Cs2SnBrClI4 [I4mm]
functional: DFT (PBE)
cell volume per atom: 45.3 Å3/atom

A15 Nb3Ge [Pm-3n], -2% biaxial strain in the (110) plane
functional: DFT (r2SCAN)
cell volume per atom: 16.7 Å3/atom
observed: unstrained Nb3Ge (Pm-3n): volume = 17.25 Å³/atom (diffraction)

zinc-blende AlP [F-43m]
functional: r2SCAN+D4
cell volume per atom: 20.3 Å3/atom

La4CuAlO8 [C2/m], -1.2% biaxial strain in the (010) plane
functional: DFT (PBEsol)
cell volume per atom: 13.2 Å3/atom

cubic PbHfO3 [Pm-3m], at 3 GPa
functional: DFT (PBEsol)
cell volume per atom: 13.6 Å3/atom
observed: PbHfO3 (Pbam) at ambient pressure: volume = 14.10 Å³/atom (100 K, diffraction)

Ni2Cu [Fm-3m], at 20 GPa
functional: DFT (PBEsol)
cell volume per atom: 11.5 Å3/atom

ordered LiTa0.5Nb0.5O3 [R-3], -2.4% biaxial strain in the (0001) plane
functional: PET-OMAD-S (machine-learned potential)
cell volume per atom: 10.2 Å3/atom

KNaMn2O3 [P212121]
functional: PBE+U
cell volume per atom: 15.4 Å3/atom

SrMgTi2O6 [Fm-3m]
functional: DFT (PBEsol)
cell volume per atom: 11.5 Å3/atom

CeAu4Si2 [Cmmm], +3% biaxial strain in the (100) plane
functional: SevenNet-l3i5 (machine-learned potential)
cell volume per atom: 19.3 Å3/atom

Re2Zn [I4/mmm]
functional: DFT (PBE)
cell volume per atom: 14.6 Å3/atom

Ge6Sn2Se7Te [Pm]
functional: DFT (r2SCAN)
cell volume per atom: 25.4 Å3/atom